Simulation summary

We ran DFT-PBE on ScYN2 (Cm, monoclinic) and found that its volume is 13.2 Å^3/atom. When CoAl7 (P2/m) (+3% biaxial strain in the (001) plane) is calculated with DFT-PBEsol, the volume is 15.3 Å^3/atom. We ran rev-vdW-DF2 on WMoTe4 (P-3m1) (+2% biaxial strain in the (0001) plane) and found that its volume is 26.2 Å^3/atom. When CoBC (P-6m2, hexagonal) is calculated with DFT (LDA), the volume is 7.3 Å^3/atom. We ran PET-OMat-S (machine-learned potential) on SnGeSeTe (R3m, rhombohedral) (+1% biaxial strain in the (11-20) plane) and found that its volume is 28.9 Å^3/atom. We ran PET-OMAD-S (machine-learned potential) on InGa3O6 (Cm) and found that its volume is 11.7 Å^3/atom. When SbP4TaO10 (Pc, monoclinic) is calculated with DFT-PBE, the volume is 15.4 Å^3/atom. When Ta3HfO8 (Pmmm, orthorhombic) is calculated with DFT-r2SCAN, the volume is 12.0 Å^3/atom. When GaIn3Sb4 (R3m, rhombohedral) is calculated with DFT-r2SCAN, the volume is 33.6 Å^3/atom. We ran MACE-MPA-0 (machine-learned potential) on calcium hexaboride (Pm-3m, cubic) and found that its volume is 10.1 Å^3/atom. In the lab, it shows a volume of 10.21 Å³/atom (diffraction). We ran PET-OMat-S (machine-learned potential) on HFeSe2 (Pnnm, orthorhombic) and found that its volume is 14.1 Å^3/atom. When full-Heusler GaCo2Mn is calculated with DFT-r2SCAN, the volume is 11.4 Å^3/atom.